Computed values

AuAg₃ [R3̄m], (112̄0) surface plane, 8.6 Å thick film
functional: PBEsol
vacuum work function: 4.50 eV

YPtBi [F4̄3m]
functional: r2SCAN
formation energy: -1.18 eV/atom

Ge₃SSeTe [Cm], neutral S interstitial (Sᵢ), 24-atom supercell at -1.5% equibiaxial strain parallel to (112̄0), pure elements as reservoirs
functional: PET-OMat-S (machine-learned potential)
formation enthalpy: 1.49 eV

Al₄TeSeS₂, 2D sheet
functional: HSE06@PBE
remark: doubtful
VBM depth below vacuum: 5.84 eV

NdOI [P4/nmm]
functional: r²SCAN+D3(BJ)
magnetization M: 1.00 μB per atom

hcp Hf [P6₃/mmc], (112̄0) surface plane, 8.0 Å thick film
functional: PBE
mean NN distance: 3.025 Å
separation of the film's two opposite outermost atomic planes: 6.130 Å
closest atom–atom distance: 3.015 Å

La3InN [P4/mmm], Bi substituting for In, under -1.2% of biaxial strain in the (001) plane, 25% Bi
functional: PBEsol
a: 5.003 Å
c-axis length: 5.089 Å
average distance from the dopant site to its 12 nearest neighbors: 3.564 Å
volume change per atom: -0.125 %

ZrSnGeSiO₈ [I4̄]
functional: rigid-ion Morse (force field)
arithmetic mean of the Voigt and Reuss shear moduli: 87.80 GPa
VRH-averaged elastic modulus E: 232.1 GPa
elastic stiffness c11: 423.8 GPa
elastic stiffness c12: 247.7 GPa
elastic stiffness c13: 111.6 GPa
elastic stiffness c33: 273.1 GPa

B1 rubidium hydride, K incorporated on the Rb sublattice, substitution level 1/27
functional: r2SCAN
a: 5.991 Å
average distance from the dopant site to its 6 nearest neighbors: 2.924 Å
volume change per atom: -0.570 %

orthorhombic NiGe [Pnma]
functional: PBEsol
volume per atom: 13.1 Å³/atom
experiment: volume = 13.40 Å³/atom (diffraction)

In₂Al₂N₃P [Cm], (010) surface plane, 5.3 Å thick film
functional: RPBE+D3
remark: doubtful: it includes the strain energy of another functional's geometry
surface energy: 1.31 J m⁻²

rutile-type RuO₂, neutral O monovacancy (VO), supercell of 24 atoms, under ruthenium-rich conditions
functional: MACE-MPA-0 (machine-learned potential)
formation enthalpy: 1.67 eV

ordered Ge₀.₃Si₀.₇ [Imm2]
functional: r2SCAN
formation energy: 0.01 eV/atom

In₄Ga₂P₃As₃ [P1]
functional: HSE06
calculated widest gap in the density of states around EF: 0.864 eV
calculated energy of the lowest unoccupied state relative to the highest occupied state: 0.864 eV

Bi₂InSbS₂Te₄, Mg substitutional on Bi (MgBi) (site 2 of 2) in a sheet, substituted fraction x = 1/4
functional: r²SCAN+rVV10
calculated widest gap in the density of states around EF: 1.047 eV
calculated energy of the lowest unoccupied state relative to the highest occupied state: 0.000 eV

ordered InP₀.₅As₀.₅ [R3m], (112̄0) surface plane, 4.2 Å thick film
functional: PBEsol
VBM depth below vacuum: 5.25 eV

trirutile MgSb₂O₆
functional: r2SCAN
volumetric mass density: 5.987 g/cm³
mean NN distance: 1.991 Å
a: 4.668 Å
c-axis length: 9.264 Å
mean Sb–neighbor distance (6 nearest neighbors): 1.989 Å
experiment: density = 5.7 g/cm³ (bystromite, natural mineral), a = 4.68, c = 9.21 Å (bystromite, natural mineral)

Sc₂TaNbO₈ [Cm]
functional: LDA
volume per atom: 12.3 Å³/atom

AgBiOCl₂ [Cmcm], 2D sheet, number of layers: 2
functional: r²SCAN+D3(BJ)
remark: doubtful: the cells may differ in a second way, such as a distortion that only some of them made, so their differences needn't come from the stated change
calculated Eg: 1.54 eV

LiSbF₂Br₂ [Pmn2₁]
functional: PBE0@PBE
calculated lowest direct band-gap energy E_dir: 4.671 eV

Fe₃Si [Fm3̄m]
functional: PBEsol
a: 5.531 Å
experiment: a = 5.64 Å

PbSnSe₂ [R3̄m], Ga substitutional on Pb (GaPb), substituted fraction x = 1/7
functional: MACE-MPA-0 (machine-learned potential)
energy of substitution: 0.57 eV

Hf₃ZrS₄Se₄ [P3m1], 2D sheet, number of layers: 2
functional: PBE+D3(BJ)
VBM depth below vacuum: 5.69 eV

BiVP2Br2 [Pm], sheet, 1 layer
functional: r2SCAN
remark: doubtful
vacuum work function: 5.89 eV

CdHg3Te4 [P-43m]
functional: LDA
volumetric mass density: 7.687 g/cm³
mean NN distance: 2.774 Å
a: 6.419 Å
mean Cd–neighbor distance (4 nearest neighbors): 2.768 Å
mean Hg–neighbor distance (4 nearest neighbors): 2.784 Å

Sn₄GeSeTe₄ [R3m], (112̄0) surface plane, 8.7 Å thick film
functional: HSE06
calculated Eg: 1.06 eV

SnGeBi₄Te₈ [Cm], 2D sheet, number of layers: 1
functional: PBE+D3(BJ)
energy of cleavage: 0.48 J m⁻²

Ti₂CGa MAX phase, Pb substitutional on Ga (PbGa), 25% Pb-doped
functional: r2SCAN
a: 3.111 Å
c-axis length: 13.48 Å
average distance from the dopant site to its 12 nearest neighbors: 3.065 Å
volume change per atom: 3.544 %

Ba₂TaZrO₆ [P4/mmm], neutral Ba monovacancy (VBa), 30-atom supercell, referenced to the pure elements
functional: optB88-vdW
remark: doubtful: it includes the strain energy of another functional's geometry
formation enthalpy: 2.30 eV

Ge2CO2 [I-4m2]
functional: MACE-MPA-0+D3(BJ) (machine-learned potential)
arithmetic mean of the Voigt and Reuss shear moduli: 58.38 GPa
VRH-averaged elastic modulus E: 146.4 GPa
elastic stiffness c11: 287.0 GPa
elastic stiffness c12: 33.20 GPa
elastic stiffness c13: 60.38 GPa
elastic stiffness c33: 101.3 GPa

ordered AlP₀.₈₇₅Sb₀.₁₂₅ [Cm]
functional: PBE+D3(BJ)
remark: doubtful
CBM effective mass: 0.40 m₀

kesterite Cu₂ZnSnS₄, Ga substitutional on Zn (GaZn), substituted fraction x = 1/4
functional: PBEsol
energy of substitution: 0.68 eV